Computed values

With PBEsol, we obtain for NaCuC2 (P4/mmm) an E_form of 0.42 eV/atom.
With HSE06, we obtain for orthorhombic MoP2V (Pmc21, #26) an E_form of -0.80 eV/atom.
With r2SCAN+SOC, we obtain for monoclinic AsBaCaCu2P (C2/m, #12) (remark: doubtful: it includes the strain energy of another functional's geometry) an E_form of -0.93 eV/atom.
With PET-OMAD-S (machine-learned potential), we obtain for rhombohedral AlNaS2 (R-3m, #166) an E_form of -1.23 eV/atom.
Calculations on rhombohedral As2CsK2RbZn (R3m, #160) with HSE06 yield an E_form of -0.50 eV/atom.
With r2SCAN+rVV10, we obtain for orthorhombic Sb2Zn (Pna21, #33) (remark: doubtful: it includes the strain energy of another functional's geometry) an E_form of -0.04 eV/atom.
Calculations on LaZrCo2Si2 (P-3m1) with PBEsol yield an E_form of -0.74 eV/atom.
With SCAN, we obtain for MgBeZnSe3 (P3m1) an E_form of -0.99 eV/atom.
Calculations on rhombohedral ordered GaAs0.8Sb0.2 (R3m, #160) with LAK (remark: doubtful: it includes the strain energy of another functional's geometry) yield an E_form of -0.41 eV/atom.
Calculations on hexagonal tantalum arsenide (P-62m, #189) with RPA@r2SCAN yield an E_form of 0.03 eV/atom.
With mBEEF, we obtain for Mo2GaC (P-6m2) an E_form of -0.05 eV/atom.
With r2SCAN, we obtain for monoclinic CdHg2S2SeTeZn (Pm, #6) an E_form of -0.46 eV/atom.
Calculations on rhombohedral AlBBa2MgO6 (R3m, #160) with r2SCAN yield an E_form of -2.93 eV/atom.
Measurements on Al3Zr (I4/mmm) find a formation enthalpy of -196 kJ/mol (Knudsen effusion). Calculations on tetragonal zirconium trialuminide (P4/mmm, #123) with LDA yield an E_form of -0.17 eV/atom.
Calculations on orthorhombic O8Si3Ti (Pmmm, #47) with rev-vdW-DF2 (remark: doubtful: it includes the strain energy of another functional's geometry) yield an E_form of -2.89 eV/atom.
With PBEsol, we obtain for monoclinic AlInLi2S3Se (Cm, #8) an E_form of -1.07 eV/atom.
With r2SCAN, we obtain for orthorhombic BiKLi2 (Pmmn, #59) an E_form of -0.62 eV/atom.
With PBEsol, we obtain for tetragonal Ge2NiPd2Ru (P-4m2, #115) an E_form of -0.33 eV/atom.
Calculations on tetragonal BaCu2F2S2Sr (P4mm, #99) with PBEsol yield an E_form of -2.11 eV/atom.
Calculations on trigonal HfN6Nb3V2 (P3m1, #156) with LDA yield an E_form of -1.51 eV/atom.
With HSE06, we obtain for rhombohedral BaCu2In (R3m, #160) an E_form of -0.17 eV/atom.
Calculations on tetragonal NiPt2Ti (I-4m2, #119) with LDA yield an E_form of -0.75 eV/atom.
With HSE06, we obtain for SrSn2 (Pnma) an E_form of -0.50 eV/atom.
With HSE06+D3(BJ), we obtain for monoclinic Cl6Hg2Mg (C2/m, #12) an E_form of -1.20 eV/atom.